Na3Ag2AuF6 (C2/m) | MS-PBEl | calculated band gap: 2.25 eV
Zr2GaN (Cm) | DFT (PBEsol) | calculated band gap: 0.00 eV
CaPdAu4 (Amm2) | hybrid DFT (HSE06) | atomic volume: 20.3 Å³/atom
Sc3AlC (P63/mmc) | hybrid DFT (HSE06) | calculated band gap: 0.00 eV
PtSe (R3m) | r²SCAN+SOC | atomic volume: 19.3 Å³/atom
TaTiNi2Ge4 (P4mm), at 10 GPa | DFT (PBEsol) (remark: without LO-TO splitting) | highest-frequency Γ mode without LO–TO splitting: 311 1/cm
Li2PtO2 (Immm) | DFT (PBEsol) | atomic volume: 10.4 Å³/atom
NaS (R3m) | DFT (PBEsol) (remark: without LO-TO splitting) | highest-frequency Γ mode without LO–TO splitting: 436 1/cm [measured: NaS (P63/mmc): highest zone-centre phonon = 450 cm⁻¹ (powder, Raman)]
CaV2O6 (C2/m), uniaxial strain ε = +1% along [001] | DFT (r2SCAN) | lowest zone-centre optic mode frequency (negative when imaginary): 111.9 1/cm | relative permittivity εr (electronic contribution, averaged over directions): 3.738 | polarization-averaged long-wavelength refractive index: 1.933
Rh (P63/mmc), (0001)-plane biaxial strain: -1% | optB88-vdW | calculated band gap: 0.00 eV [measured: unstrained Rh (phase not stated): band gap = 0 eV (a metal, no gap)]
Ni6Ge2Si (P-62m) | hybrid DFT (HSE06) | density of states within about 0.2 eV of the Fermi energy: 0.205 states/eV per atom
TaNO (I41md), +1.5% biaxial strain in the (001) plane | hybrid DFT (HSE06) | calculated min. direct gap: 2.927 eV [measured: unstrained TaNO (C2/m): smallest direct gap = 2.59 eV (powder, optical)]
CsKCd2SPo2 (Cm), +1.2% biaxial strain in the (001) plane | r²SCAN+rVV10 | total energy per atom referenced to zero strain: 1.089 meV per atom | average in-plane stress (σxx + σyy)/2 (tensile > 0): 0.388 GPa
Cs2AgIrCl6 (P-3m1) | PET-OMat-S (machine-learned potential) | lowest zone-centre optic mode frequency (negative when imaginary): 32.51 1/cm
SnPbSi2Se6 (P312) | DFT-LDA | lowest zone-centre optic mode frequency (negative when imaginary): 30.61 1/cm
Y6AlGaSe4 (C2/m) | hybrid DFT (HSE06) | calculated band gap: 0.00 eV
CaAg4Sb2 (R-3m) | rSCAN | density of states within about 0.2 eV of the Fermi energy: 0.143 states/eV per atom
Hf3Si4C7 (R3m) | HSE12s+SOC | atomic volume: 12.6 Å³/atom
Be2Zn3Se4Te (R3m) | hybrid DFT (HSE06) | atomic volume: 21.8 Å³/atom
TaMo2N (C2/m) | r²SCAN+rVV10 | density of states within about 0.2 eV of the Fermi energy: 0.493 states/eV per atom | mean Fermi velocity ⟨vF⟩: 5.285 10⁵ m/s
NiCuGa (Amm2) | hybrid DFT (HSE06) | lowest zone-centre optic mode frequency (negative when imaginary): 63.08 1/cm
NbRu2 (Immm) | hybrid DFT (HSE06) | calculated band gap: 0.00 eV
CaAgSeCl (R-3m) | optB88-vdW (remark: doubtful: it relaxed to a cell whose proportions differ from the given one's by over 8%) | electron effective mass m*: 0.34 mₑ
Ba2RhVO6 (Fm-3m) | PET-OMAD-S (machine-learned potential) | atomic volume: 12.2 Å³/atom
IrAsTe (Pmn21), (100)-plane biaxial strain: +1% | SevenNet-0 (machine-learned potential) | lowest zone-centre optic mode frequency (negative when imaginary): 51.08 1/cm
BaCu (Cmcm) | N12 | density of states within about 0.2 eV of the Fermi energy: 0.720 states/eV per atom | mean Fermi velocity ⟨vF⟩: 4.143 10⁵ m/s
SrAg2O2 (I41/amd) | LDA+U | atomic volume: 15.6 Å³/atom
Mg2GaGe (C2) | hybrid DFT (HSE06) | calculated band gap: 0.00 eV
MoVS3Se (P3m1) | r²SCAN+D3(BJ) | net magnetic moment μ: 0.15 μ_B/atom
CuNiGe3O8 (Cm), (100)-plane biaxial strain: -0.75% | hybrid DFT (HSE06) | lowest zone-centre optic mode frequency (negative when imaginary): 158.6 1/cm
KNaMg2Bi2 (P4mm) | PET-OMat-S (machine-learned potential) | GH: 10.32 GPa | aggregate Young's modulus Y (VRH): 26.30 GPa | elastic stiffness constant C11: 45.78 GPa | elastic stiffness constant C12: 8.75 GPa | elastic stiffness constant C13: 11.55 GPa | elastic stiffness constant C33: 24.81 GPa
Cu2SiS2Te (Imm2) | DFT (PBEsol) | E_form: -0.33 eV per atom